* CaMnO<sub>2</sub> (R-3m, #166): DFT-PBE (remark: not the ground state) average volume per atom 12.5 Å3/atom
* Si3C2Sn (P3m1), -1.2% biaxial strain in the (0001) plane: DFT (r2SCAN) average volume per atom 15.5 Å3/atom
* MoS<sub>2</sub>Se<sub>2</sub>W (P3m1, #156): PET-OMAD-S+D3(BJ) (machine-learned potential) average volume per atom 17.5 Å3/atom
* NiAs-type titanium monoarsenide: MS2 average volume per atom 17.3 Å3/atom
* HfNiSi2 (Pmn21): CHGNet 0.3.0 (machine-learned potential) average volume per atom 14.3 Å3/atom
* In<sub>4</sub>SSe<sub>3</sub> (Pm-3m, #221), ε_[111] = +1.5%, uniaxial: DFT-PBEsol average volume per atom 24.0 Å3/atom
* SnGe7Si2 (R3m), +2% biaxial strain in the (0001) plane: DFT-PBE average volume per atom 25.0 Å3/atom
* CoPt2NiSi4 (Pm), at 6 GPa: MACE-MPA-0 (machine-learned potential) average volume per atom 13.2 Å3/atom
* AgLaSeTe (P2<sub>1</sub>/c, #14): PBEsol+D3(BJ) average volume per atom 24.8 Å3/atom
* Si<sub>2</sub>TiW (Imm2, #44): DFT-PBEsol average volume per atom 14.4 Å3/atom
* CuFe11O17 (Cm): PBE+U average volume per atom 13.2 Å3/atom
* Ge<sub>6</sub>Si<sub>5</sub>Sn (Pm, #6), ε_[100] = +0.8%, uniaxial: DFT-PBE average volume per atom 23.2 Å3/atom
* Ti3CN2 (I4/mmm): MACE-MPA-0 (machine-learned potential) average volume per atom 9.8 Å3/atom
* hexagonal diamond (carbon): DFT-PBEsol average volume per atom 5.6 Å3/atom [experimental value: volume = 5.66 Å³/atom (diffraction)]
* simple cubic elemental silicon, biaxially strained by +2% in the (111) plane: DFT-PBEsol average volume per atom 16.0 Å3/atom [experimental value: unstrained Si (Fd-3m): volume = 20.02 Å³/atom (298 K, diffraction)]
* magnesium ferrite (Cmcm, #63): rigid-ion Morse (force field) average volume per atom 9.3 Å3/atom [experimental value: MgFe2O4 (P4122): volume = 9.98 Å³/atom (diffraction)]
* CoMn (R-3m, #166): DFT (LDA) (remark: doubtful) average volume per atom 9.8 Å3/atom
* FeI<sub>6</sub>Sr<sub>2</sub> (Fm-3m, #225): DFT (LDA) average volume per atom 31.6 Å3/atom
* S<sub>2</sub>SnZn (P4mm, #99): rev-vdW-DF2 average volume per atom 22.4 Å3/atom
* O<sub>2</sub>SnZn (P4mm, #99), under 2 GPa: PBE+D3(BJ) average volume per atom 15.5 Å3/atom
* InO<sub>3</sub>Sc (P3m1, #156), biaxially strained by -1.2% in the (11-20) plane: DFT-PBEsol average volume per atom 11.5 Å3/atom
* Al<sub>3</sub>Cu<sub>4</sub> (C2/m, #12): EAM (force field) average volume per atom 12.8 Å3/atom
* wurtzite HgTe (P63mc), +2.4% biaxial strain in the (11-20) plane: DFT-PBE average volume per atom 37.9 Å3/atom [experimental value: unstrained HgTe (F-43m): volume = 34.01 Å³/atom (diffraction)]
* AlN<sub>2</sub>Sc (P3m1, #156): DFT-PBE average volume per atom 12.6 Å3/atom
* AlMgNaS<sub>3</sub> (C2/c, #15): DFT (r2SCAN) average volume per atom 21.1 Å3/atom
* ZnBi2O6 (P42/mnm): DFT (r2SCAN) average volume per atom 12.9 Å3/atom
* calcite-type nickelous carbonate, FM state: DFT (r2SCAN) average volume per atom 8.9 Å3/atom [experimental value: NiCO3 (R-3c): volume = 9.05 Å³/atom (diffraction)]
* CaClF (P6<sub>3</sub>/mmc, #194), biaxially strained by +2% in the (11-20) plane: DFT (r2SCAN) average volume per atom 18.5 Å3/atom [experimental value: unstrained CaClF (P4/nmm): volume = 17.23 Å³/atom (diffraction)]
* CGe<sub>3</sub>Si<sub>4</sub> (P-43m, #215): AM05 average volume per atom 17.9 Å3/atom
* SeTeTi (P-3m1, #164), biaxially strained by +1% in the (0001) plane: DFT (LDA) average volume per atom 23.7 Å3/atom
* Ga<sub>4</sub>NP<sub>3</sub> (Cm, #8), biaxially strained by -1.2% in the (010) plane: DFT-PBE average volume per atom 18.1 Å3/atom
* CCr<sub>2</sub>Ta<sub>3</sub> (P4<sub>1</sub>32, #213): DFT-PBE average volume per atom 14.2 Å3/atom